{"compound": "orthorhombic SnO", "space_group": "Pmn2₁, no. 31", "method": "SevenNet-0 (machine-learned potential)", "remark": "doubtful: it includes the strain energy of another functional's geometry", "formation energy per atom [eV atom⁻¹]": -1.24, "observed": "SnO (P4/nmm): formation enthalpy -280.7 kJ/mol (298 K)"}
{"compound": "tetragonal Sr₂ZrVO₆", "space_group": "P4/mmm, no. 123", "system": "+3% biaxial strain in the (001) plane", "method": "PBE", "lattice parameter along the a axis [Å]": 5.840, "c [Å]": 3.991, "theoretical density [g/cm³]": 5.044, "avg. NN distance rNN [Å]": 2.167, "shortest Sr nearest-neighbour distance [Å]": 2.872, "maximum first-shell bond length around strontium [Å]": 2.920}
{"compound": "GaAs", "method": "PET-MAD-S 1.6 (machine-learned potential)", "mean atomic volume [Å^3/atom]": 22.8, "observed": "volume 22.59 Å³/atom (diffraction)"}
{"compound": "YLaSi2O7", "space_group": "C2", "system": "on the lattice of YLuSi2O7", "method": "PBE", "avg. NN distance rNN [Å]": 1.737, "mean bond length between the La site and its 6 nearest neighbours [Å]": 2.377}
{"compound": "Na3HfF8", "space_group": "Cmcm", "system": "-1.5% biaxial strain in the (010) plane", "method": "PBE", "mean atomic volume [Å^3/atom]": 15.7}
{"compound": "KAgV2O6", "space_group": "C2/c", "method": "r²SCAN", "theoretical Eg sampled on the k-grid (possibly larger than the full-zone gap, set to 0 when less than 0.1 eV) [eV]": 2.05}
{"compound": "TaMo7", "space_group": "C2/m", "method": "MACE-MPA-0 (machine-learned potential)", "Voigt–Reuss–Hill shear modulus [GPa]": 111.0, "Young's modulus (Voigt–Reuss–Hill average) [GPa]": 297.7, "ν (Hill average)": 0.341, "longitudinal sound velocity vl (polycrystalline) [km/s]": 6.443, "polycrystalline transverse sound velocity [km/s]": 3.169, "Debye temperature derived from elastic moduli [K]": 420.4}
{"compound": "Cs3ZnCl5", "space_group": "I4/mcm", "method": "PBEsol", "theoretical density [g/cm³]": 3.561, "avg. NN distance rNN [Å]": 2.783, "lattice parameter along the a axis [Å]": 9.131, "c [Å]": 14.35, "average distance from the Cs site to its first coordination shell [Å]": 3.583, "observed": "a = 9.242, c = 14.493 Å (292 K, diffraction)"}
{"compound": "zincblende WN", "method": "rSCAN", "formation energy per atom [eV atom⁻¹]": 0.14, "observed": "WN (phase not stated): formation enthalpy -24 kJ/mol"}
{"compound": "tetragonal BaO", "space_group": "P4/nmm, no. 129", "method": "r²SCAN+rVV10", "remark": "doubtful: the cell is unstable against strain in DFT", "elastic constant C11 [GPa]": 70.39, "elastic constant C12 [GPa]": 121.7, "elastic constant C13 [GPa]": 10.23, "elastic constant C33 [GPa]": 64.44, "elastic constant C44 [GPa]": 16.33}
{"compound": "MgCu3O4", "space_group": "P-43m", "system": "at 8 GPa", "method": "PBE", "net magnetization [μB per atom]": 0.31}
{"compound": "zinc-blende GaSb", "space_group": "F-43m", "method": "LDA", "estimated Vickers hardness (empirical correlation) [GPa]": 5.039, "longitudinal sound velocity vl (polycrystalline) [km/s]": 4.186, "polycrystalline transverse sound velocity [km/s]": 2.414, "Debye temperature derived from elastic moduli [K]": 263.5, "observed": "hardness 450 kgf/mm² (zincblende), longitudinal speed of sound 4.26 km/s (298 K), transverse speed of sound 2.52 km/s, Debye temperature 266.1 K (zincblende, from elastic constants, referred to 0 K)"}
{"compound": "trigonal Ga₃P₂As", "space_group": "P3m1, no. 156", "method": "r²SCAN+D3(BJ)", "mean atomic volume [Å^3/atom]": 20.8}
{"compound": "hexagonal TaGe₂", "space_group": "P6₂22, no. 180", "system": "-3% biaxial strain in the (10-10) plane", "method": "r²SCAN", "mean atomic volume [Å^3/atom]": 15.4, "observed": "unstrained TaGe2 (P6222): volume 15.79 Å³/atom (diffraction)"}
{"compound": "tetragonal BaPd₂Sb₂", "space_group": "P4/mmm, no. 123", "method": "PET-OMat-S (machine-learned potential)", "formation energy per atom [eV atom⁻¹]": -0.69}
{"compound": "monoclinic LiZnN", "space_group": "P2₁/c, no. 14", "method": "PBEsol", "mean atomic volume [Å^3/atom]": 11.0, "observed": "LiZnN (F-43m): volume 9.67 Å³/atom (diffraction)"}